Simulation summary

DFT (r2SCAN) predicts that Ba2Rh2Sn (space group C2/c) (remark: metallic, and in good metals electrons carry most of the heat) has a bulk over shear modulus of 2.98, a longitudinal sound speed of 3.34 km/s, a transverse sound speed of 1.61 km/s, a mean sound speed of 1.81 km/s, a Debye temperature of 180 K and a minimum lattice thermal conductivity of 0.41 W/(m K).
DFT (r2SCAN) gives Ca2Ni3CuAs4 (space group P-4m2) (remark: metallic, and in good metals electrons carry most of the heat) a bulk over shear modulus of 2.39, a longitudinal sound speed of 5.11 km/s, a transverse sound speed of 2.65 km/s, a mean sound speed of 2.96 km/s, a Debye temperature of 346 K and a minimum lattice thermal conductivity of 0.89 W/(m K).
r2SCAN+rVV10 gives Ba4BiPO (space group I4mm) a bulk over shear modulus of 1.99, a longitudinal sound speed of 3.40 km/s, a transverse sound speed of 1.87 km/s, a mean sound speed of 2.08 km/s, a Debye temperature of 190 K and a minimum lattice thermal conductivity of 0.37 W/(m K).
r2SCAN+rVV10 gives Ho6FeBi2 (space group P-62m) (remark: metallic, and in good metals electrons carry most of the heat) a bulk over shear modulus of 1.67, a longitudinal sound speed of 3.35 km/s, a transverse sound speed of 1.93 km/s, a mean sound speed of 2.14 km/s, a Debye temperature of 213 K and a minimum lattice thermal conductivity of 0.45 W/(m K).
DFT (r2SCAN) gives Mn2Rh3In (space group Cmmm) (remark: metallic, and in good metals electrons carry most of the heat) a bulk over shear modulus of 2.07, a longitudinal sound speed of 5.35 km/s, a transverse sound speed of 2.90 km/s, a mean sound speed of 3.24 km/s, a Debye temperature of 392 K and a minimum lattice thermal conductivity of 1.0 W/(m K).
DFT (r2SCAN) gives Sc5RhZn4 (space group P4/mmm) (remark: metallic, and in good metals electrons carry most of the heat) a bulk over shear modulus of 2.01, a longitudinal sound speed of 5.30 km/s, a transverse sound speed of 2.90 km/s, a mean sound speed of 3.23 km/s, a Debye temperature of 367 K and a minimum lattice thermal conductivity of 0.90 W/(m K).
DFT (r2SCAN) predicts that Ca4Mg3In (space group R-3m) (remark: metallic, and in good metals electrons carry most of the heat) has a bulk over shear modulus of 1.75, a longitudinal sound speed of 4.64 km/s, a transverse sound speed of 2.64 km/s, a mean sound speed of 2.94 km/s, a Debye temperature of 280 K and a minimum lattice thermal conductivity of 0.57 W/(m K).
DFT (r2SCAN) predicts that La3Cu4In2 (space group C2/m) (remark: metallic, and in good metals electrons carry most of the heat) has a bulk over shear modulus of 3.09, a longitudinal sound speed of 3.60 km/s, a transverse sound speed of 1.71 km/s, a mean sound speed of 1.93 km/s, a Debye temperature of 202 K and a minimum lattice thermal conductivity of 0.48 W/(m K).
DFT (r2SCAN) predicts that NiPdSn (space group P21/m) (remark: metallic, and in good metals electrons carry most of the heat) has a bulk over shear modulus of 3.51, a longitudinal sound speed of 4.38 km/s, a transverse sound speed of 1.99 km/s, a mean sound speed of 2.25 km/s, a Debye temperature of 267 K and a minimum lattice thermal conductivity of 0.74 W/(m K).
DFT (r2SCAN) gives LaNi9Si4 (space group I4/mcm) (remark: metallic, and in good metals electrons carry most of the heat) a bulk over shear modulus of 2.76, a longitudinal sound speed of 6.17 km/s, a transverse sound speed of 3.05 km/s, a mean sound speed of 3.43 km/s, a Debye temperature of 442 K and a minimum lattice thermal conductivity of 1.3 W/(m K). In experiments on it, the Debye temperature is 400 K (tetragonal ordered variant of NaZn13 type, calorimetric, relaxation calorimetry).
DFT (r2SCAN) gives Ba3ZnTiWO9 (space group P63mc) a bulk over shear modulus of 2.38, a longitudinal sound speed of 5.30 km/s, a transverse sound speed of 2.75 km/s, a mean sound speed of 3.08 km/s, a Debye temperature of 382 K and a minimum lattice thermal conductivity of 1.0 W/(m K).
DFT (r2SCAN) gives Ti2AgC (space group R-3m) (remark: metallic, and in good metals electrons carry most of the heat) a bulk over shear modulus of 1.77, a longitudinal sound speed of 6.04 km/s, a transverse sound speed of 3.43 km/s, a mean sound speed of 3.81 km/s, a Debye temperature of 469 K and a minimum lattice thermal conductivity of 1.2 W/(m K).